Simulation summary

Within r2SCAN, CaMgO2 (Pmmn) (under biaxial strain of +1.6% in the (001) plane) is found to have an E(ε) − E(0) of 5.253 meV atom⁻¹ and an avg. in-plane stress (+ = tension) of 4.441 GPa.

Within LDA, BaPtSb2 (P2/m) is found to have a density of states within about 0.2 eV of the Fermi energy of 0.157 states/eV per atom and an average electron speed at the Fermi level of 5.698 10⁵ m/s.

L10 IrMn (+1.5% uniaxial strain parallel to [001]) was studied in PBEsol+DMFT, where its largest paramagnetic-state d-shell local moment at long times equals 3.045 μ_B and its maximum short-time (τ = 0) d-shell moment equals 3.347 μ_B.

Within MACE-MPA-0+D3(BJ) (machine-learned potential), GeCu2O4 (C2/c) (+2.4% uniaxial strain along [100]) is found to have an E(ε) − E(0) of 3.752 meV atom⁻¹ and an axial stress under uniaxial loading (tensile positive) of 4.561 GPa.

ZnSnAs2 (R3m) was studied in r2SCAN, where its cell volume per atom equals 25 A^3/atom. Measurements on ZnSnAs2 (I-42d) find a volume of 25.04 Å³/atom (diffraction).

Ba2SrS3 (P-3m1) was studied in r2SCAN, where its θ_D from the mean sound velocity equals 276.8 K.

Within HSEsol+SOC, Zr2NbMo3 (R-3m) is found to have a calculated VBM–CBM gap of 0.0 eV.

half-Heusler TiPtGe (+1% uniaxial strain parallel to [111]) was studied in r2SCAN, where its cell volume per atom equals 18 A^3/atom.

Fr2CsRbPt2H4 (Amm2) was studied in r²SCAN+SOC, where its mixing enthalpy with respect to Amm2 Fr3CsPt2H4 and Amm2 CsRb3Pt2H4 equals 5.030 meV atom⁻¹.

4H-ZnS was studied in G0W0+BSE, where its index of refraction n at a wavelength of 589 nm accounting for electron-hole attraction equals 2.477. When ZnS (phase not stated) is measured, the refractive index is 2.4 (Ag-activated).

Within r2SCAN, Sn3Pb3S2Se4 (C2) (under biaxial strain of +1% in the (010) plane, other dimensions fixed) is found to have a frequency of the lowest Γ-point optical mode (negative values denote imaginary frequencies) of -51.99 cm^-1.

Within r2SCAN, Sn2MoS3Te3 (P3m1) (remark: doubtful: it includes the strain energy of another functional's geometry) is found to have a ΔH_f of -0.2 eV atom⁻¹.